DFT results

tetragonal NbAl3 (space group P4/mmm) by OFR2 → atomic volume 16.3 Å3/atom
rhombohedral HfZrWC2 (space group R3m) by HSE06 → atomic volume 13.6 Å3/atom
Ca3Zn3BiSb2H3 (space group R3) by PBEsol → atomic volume 19.3 Å3/atom
BN (space group Fmm2), at 0.5 GPa by rev-vdW-DF2 → atomic volume 8.8 Å3/atom; vs experiment: BN (F-43m) at ambient pressure: volume = 5.91 Å³/atom (diffraction)
orthorhombic SiO2 (space group Ama2) by r2SCAN → atomic volume 15.1 Å3/atom; vs experiment: SiO2 (P3121): volume = 12.62 Å³/atom (diffraction)
B1 InP by TM → atomic volume 20.3 Å3/atom; vs experiment: InP (F-43m): volume = 25.41 Å³/atom (diffraction)
trigonal Si5C (space group P3m1), +0.8% equibiaxial strain in (0001) by optPBE-vdW → atomic volume 17.4 Å3/atom
tetragonal ordered TiTa0.5Nb0.5Ru2 (space group P4/mmm) by HSE06 → atomic volume 14.9 Å3/atom
monoclinic ZnHOF (space group Cm) by r2SCAN → atomic volume 10.1 Å3/atom; vs experiment: ZnHOF (Pnma): volume = 9.38 Å³/atom (diffraction)
monoclinic Hf2ZnN (space group C2/m) by HSE06 → atomic volume 15.6 Å3/atom
orthorhombic Ti3WPd2 (space group Cmmm) by LDA → atomic volume 14.9 Å3/atom
tetragonal Pd4AuCu (space group P4/mmm) by r2SCAN → atomic volume 14.8 Å3/atom
cubic MgSc3O (space group Pm-3m) by PBEsol → atomic volume 17.5 Å3/atom
monoclinic Li5TaO5 (space group C2/m) by HSE06 → atomic volume 9.7 Å3/atom
rhombohedral Al3BAs4 (space group R3m) by GFN1-xTB (tight binding) → atomic volume 19.5 Å3/atom
orthorhombic Sc2HfN2 (space group Immm) by r2SCAN → atomic volume 13.9 Å3/atom